We ran the RPA on the bulk modulus (on r²SCAN's orbitals) on CrTiC$_{2}$ in P6$_{3}$/mmc and found that its RPA bulk modulus is 292 GPa. Measurements on WB (I41/amd) find a bulk modulus of 381 GPa (powder, radial X-ray diffraction in a diamond anvil cell to 36 GPa). When beta-tungsten monoboride in Cmcm is calculated with the RPA on the bulk modulus (on r²SCAN's orbitals), the RPA bulk modulus is 356 GPa. As measured, Nb2SnC (P63/mmc) has a bulk modulus of 180 GPa (MAX phase). We ran the RPA on the bulk modulus (on r²SCAN's orbitals) on niobium tin carbide MAX phase in P6$_{3}$/mmc and found that its RPA bulk modulus is 178 GPa.